Calculated properties

formula & space group & case & theory & remark & result & measured \\
\hline
beta-GaS & P6$_3$/mmc, hexagonal & 2D form, layer count 1 & PBE+D3(BJ) & - & ionization potential 6.31 eV & GaS (P63/mmc): ionisation energy 6.5 eV \\
3C-SiC(110) surface & - & 6.2 Å thick hydrogen-passivated film & HSE06@PBE & - & electron affinity 2.33 eV & - \\
orthorhombic Zn$_5$CdO$_6$ & Pmm2, orthorhombic & point defect $\mathrm{V_{Zn}}^{0}$ (site 2 of 3), 24-atom supercell, elemental reference states & SevenNet-l3i5 (machine-learned potential) & - & formation energy 5.31 eV & - \\
MnFe2Co & P3m1 & - & DFT-PBEsol & - & lattice constant a 2.433 Å; lattice constant c 7.734 Å; density 9.445 g/cm³; mean distance to the nearest neighbour 2.380 Å; shortest distance between two atoms 2.372 Å & - \\
tetragonal ordered Ga$_{0.5}$Al$_{0.5}$N(110) surface & P4/mmm, tetragonal & thickness t = 16.6 Å & DFT-PBEsol & - & surface energy 1.24 J/m2 & - \\
zinc-blende SnC & F-43m & - & PBE+D3(BJ) & - & calculated widest gap near the Fermi level 0.712 eV; calculated gap between filled and empty levels 0.712 eV & - \\
β-Si$_3$N$_4$(0001) surface & P6$_3$/m, hexagonal & thickness t = 4.4 Å & AM05 & - & calculated smallest direct gap 1.308 eV & bulk Si3N4 (c (cubic), Fd-3m): band gap 4.8 eV \\
WMoSi4 & C2/m & (100) surface, 3.9 Å film & optB88-vdW & - & work function 4.69 eV & - \\
AlIn5PAs5 & Pm & - & DFT-r2SCAN & - & density 5.164 g/cm³; mean distance to the nearest neighbour 2.566 Å; lattice constant a 7.346 Å; lattice constant b 4.237 Å; lattice constant c 10.40 Å; β of the conventional cell 90.06 ° & - \\
MgZnSe2 & P3m1 & (11-20) surface, 10.4 Å film & revPBE+D3 & - & calculated band gap 2.25 eV & - \\
monoclinic Al$_4$Ni$_3$(001) surface & C2/m, monoclinic & thickness t = 9.1 Å & DFT-PBE & doubtful & density of states within about 0.2 eV of the Fermi level 0.556 states/eV per atom & - \\
monoclinic MoW$_3$S$_6$Se$_2$ & Cm, monoclinic & - & PBE+D3(BJ) & - & volume 17.9 Å³/atom & - \\
TlPbI3 & Cmcm & (110) surface, 8.7 Å film & HSE03 & - & calculated band gap 3.08 eV & bulk TlPbI3 (Cmcm): band gap 2.3 eV \\
Fe2STe & - & sheet & DFT-PBEsol & doubtful & lattice constant a 3.671 Å; mean distance to the nearest neighbour 2.218 Å; height between the outermost atoms 2.730 Å; mean distance from Te to its 4 nearest neighbours 2.456 Å & - \\
KO4Br & I41/a & (001) surface, 6.5 Å film & RPBE & - & electron affinity 3.75 eV & - \\
rhombohedral ordered PbS$_{0.5}$Se$_{0.5}$(11-20) surface & R-3m, rhombohedral & thickness t = 8.6 Å & DFT (LDA) & - & calculated smallest direct gap 1.252 eV & bulk PbS0.5Se0.5 (alloy, Fm-3m): band gap 0.33 eV (300 K) \\
NiAu & P4/mmm & - & DFT-PBE & - & density of states within about 0.2 eV of the Fermi level 1.251 states/eV per atom; mean Fermi velocity 2.778 10⁵ m/s; spin polarisation near the Fermi level -64.61 %; largest spin moment on one atom 0.339 μB & - \\
orthorhombic SnMg$_2$O$_4$(100) surface & Pbam, orthorhombic & thickness t = 13.0 Å & rigid-ion Morse (force field) & - & surface energy 1.74 J/m2 & - \\
triclinic Al$_6$In$_3$Zn & P1, triclinic & - & DFT-PBEsol & doubtful: the result may have an error that comes from the set-up or the analysis & mean distance from Zn to its 12 nearest neighbours 3.048 Å; mean distance from In to its 12 nearest neighbours 3.220 Å & - \\
trigonal Al$_2$Ru$_6$Nb$_3$Ti & P-3m1, trigonal & - & DFT-r2SCAN & - & calculated band gap 0.00 eV & - \\
orthorhombic Zn$_2$BeS$_2$Se(010) surface & Imm2, orthorhombic & thickness t = 5.6 Å & MACE-MPA-0 (machine-learned potential) & - & surface energy 0.51 J/m2 & - \\
rhombohedral perovskite CsGeCl$_3$ & - & - & GW (G0W0 from LDA) & - & calculated band gap 3.54 eV & - \\
zinc-blende GaP(110) surface & - & thickness t = 7.8 Å & r²SCAN+rVV10 & - & calculated band gap 1.46 eV & bulk GaP (zincblende, F-43m): band gap 2.25 eV (300 K) \\
TaNO & C2/m & (001) surface, 19.2 Å film & DFT-PBEsol & - & calculated smallest direct gap 1.823 eV & bulk TaNO (C2/m): smallest direct gap 2.59 eV (powder, optical) \\